Simulation summary

formula	symmetry	system	measured	method	remark	energy of formation [eV per atom]
RuCuAl4	P4/mmm	-	-	TPSS	doubtful: it includes the strain energy of another functional's geometry	-0.22
perovskite KTaO₃	-	initial space group P4/mbm	formation enthalpy = -1408 kJ/mol (perovskite, powder, calorimetry)	DFT (LDA)	-	-3.18
Au₂ClI	Amm2, orthorhombic	-	-	PBEsol+D3(BJ)	doubtful: it includes the strain energy of another functional's geometry	-0.11
Mg₂CdSnSe₄	Pmm2, orthorhombic	-	-	rev-vdW-DF2	-	-0.53
Sn2SSe	Pmm2	-	-	PET-OMAD-S (machine-learned potential)	-	-0.44
TaVW2	Pmmm	-	-	PET-MAD-S 1.6 (machine-learned potential)	-	-0.10
Ge2VPS5	P3m1	-	-	DFT (LDA)	doubtful: it includes the strain energy of another functional's geometry	-0.35
In₃Al₂P₅	R3m, rhombohedral	-	-	DFT-r2SCAN	-	-0.50